Computed values

Crystal & Space group & System & measured & Theory & Remark & Theoretical band gap [eV] \\
\hline
Mn₃Si₂Te₆ & P-31c & - & - & HSEsol & not the ground state & 0.81 \\
strontium manganese rhenium oxide Sr₂MnReO₆ & Fm-3m & at 8 GPa & - & PBEsol & doubtful & 0.00 \\
TaPt3 & Pm-3m & +2% biaxial strain in the (110) plane, other dimensions held & - & HSE06 & - & 0.00 \\
LaRuZn4 & F-43m & - & - & PBEsol & - & 0.00 \\
C₁₈H₁₂N₄ & P-1 & at 1 GPa & - & r2SCAN+D3(BJ) & - & 1.53 \\
barium manganese osmium oxide BaMnOsO₆ & P-31c & - & - & PBEsol+DMFT & - & 0.00 \\
CaCoS₂O₈ & C2/m & uniaxial [100] strain of -1% & - & HSE06 & - & 4.98 \\
KTlC₂O₆ & R-3 & - & - & MN15 & - & 5.46 \\
ordered Sn₀.₅₆₂₅Si₀.₄₃₇₅ & P3m1 & at 2 GPa & - & HSEsol & - & 0.00 \\
In6Al2O & Fm-3m & on the lattice of Sc6Al2O & - & PBEsol+SOC & - & 0.00 \\
yttrium lutetium aluminum nitride Y₃Lu₃Al₂N & Fmm2 & - & - & HSE06 & - & 0.00 \\
barium lithium antimonide BaLi₄Sb₂ & C2/m & keeping the BaIn₄Sb₂ lattice & - & HSE06 & - & 0.20 \\
Co₄Ni intermetallic & Immm & - & - & MS-B86bl & - & 0.00 \\
Fe₄Pt₄Ni intermetallic & I4/mmm & - & - & HSE12 & - & 0.00 \\
Ga2SiGeO6 & P31m & at 9 GPa & - & DSH & - & 6.69 \\
silver oxide Ag₂O & Fd-3m & - & Ag2O (Pn-3m): band gap 1.46 eV & HSE06 & - & 2.15 \\
Ga₄Al₄P₅As₃ & Pmm2 & - & - & HSE06 & - & 2.10 \\
HfZrTi₂S₄Se₄ & C2/m & at 4 GPa & - & HSE06+D3(BJ) & doubtful: the k-points may have missed a band edge, or a crossing of bands & 0.20 \\
SnSSe & Pccm & - & SnSSe (alloy, P-3m1): band gap 1.59 eV (nanostructure, diffuse reflectance) & PBEsol+D3(BJ) & - & 1.22 \\
cobalt nickel nitride Co₄Ni₄N & I4/mmm & - & - & HSE06 & - & 0.00 \\
PdCu8 & I4/mmm & +2.4% uniaxial strain along [001] & - & HSE06 & - & 0.00 \\
calcite-type InBO₃ & - & - & band gap 5.4 eV (powder) & r2SCAN & - & 3.57 \\
Np₄O₄IBr₃ & I4mm & - & - & rev-vdW-DF2 & doubtful & 0.00 \\
Al4SiGeS10 & P1 & - & - & LDA & - & 1.96 \\